compound; space group; system; functional; remark; highest Γ-point phonon frequency [cm-1]; lab value
Ge3Si; R3m; (11-20) in-plane biaxial strain of +1.2%; Tersoff (force field); without LO-TO splitting; 422; -
Rb3TaNb2O9; Cm; -; SevenNet-0 (machine-learned potential); without LO-TO splitting; 833; -
Co2NBr; P3m1; -; MACE-MPA-0 (machine-learned potential); without LO-TO splitting; 426; -
indium monotelluride (InTe); -; free-standing 2D crystal; PBE; without LO-TO splitting; 194; -
VMoSe5; I4mm; -; PET-OMAD-S (machine-learned potential); without LO-TO splitting; 342; -
Ag3Ni3Sn2; P-6m2; -; MACE-MPA-0 (machine-learned potential); without LO-TO splitting; 185; -
Ca3SbPO8; R3m; -; SevenNet-0 (machine-learned potential); without LO-TO splitting; 960; -
Au4Cl3Br; P4/mmm; -; SevenNet-0 (machine-learned potential); without LO-TO splitting; 180; -
SrCaZr2O6; P4/mmm; -; PBEsol; without LO-TO splitting; 802; -
ZnTiCl6; R-3; -; PET-MAD-S 1.6 (machine-learned potential); without LO-TO splitting; 338; -
ScSbSeTe2; -; free-standing 2D crystal, isotropic in-plane strain of +1.2%; PBEsol; without LO-TO splitting; 239; -
tetragonal cesium superoxide; -; +2% biaxial strain in (001), no Poisson relaxation; LDA; without LO-TO splitting; 1204; unstrained CsO2 (I4/mmm): highest zone-centre phonon = 1134 cm⁻¹ (powder, 295 K, Raman)
Na2TaBiO6; P4/mmm; -; PBEsol; without LO-TO splitting; 753; -
zinc-blende SiGe; F-43m; (001) in-plane biaxial strain of -0.75%; PBE; without LO-TO splitting; 406; Si0.5Ge0.5 (diamond-type random alloy, Fd-3m): highest zone-centre phonon = 490 cm⁻¹ (film, 300 K, Raman scattering)
FeSi-type osmium monosilicide; P213; +2% biaxial strain in (111), no Poisson relaxation; MACE-MPA-0 (machine-learned potential); without LO-TO splitting; 486; -
W3MoS8; P-6m2; under uniaxial strain of +2.4% in the [0001] direction, other dimensions fixed; PBE+D3(BJ); without LO-TO splitting; 465; -
cobalt distannide (CoSn2); I4/mcm; (001) in-plane biaxial strain of +3%; PBEsol; without LO-TO splitting; 220; -
B1 yttrium monoselenide; -; (001) in-plane biaxial strain of +1.2%; r2SCAN; without LO-TO splitting; 211; -
beta-NiMn; -; (001) in-plane biaxial strain of -2%; MEAM (force field); without LO-TO splitting; 298; -
Ba4Te3Se; Pm-3m; -; MACE-MPA-0 (machine-learned potential); without LO-TO splitting; 101; -
PbSnS2; Pmm2; -; PBE; without LO-TO splitting; 130; -
Ti2CO2; I-4m2; P = 9 GPa; PBEsol; without LO-TO splitting; 739; -
Ba2NbZrO6; P4/mmm; -; MACE-MPA-0 (machine-learned potential); without LO-TO splitting; 586; -
copper antimony diselenide (CuSbSe2); P3m1; -; PET-OMAD-S (machine-learned potential); without LO-TO splitting; 234; CuSbSe2 (Pnma): highest zone-centre phonon = 223.1 cm⁻¹ (film, far-infrared FTIR)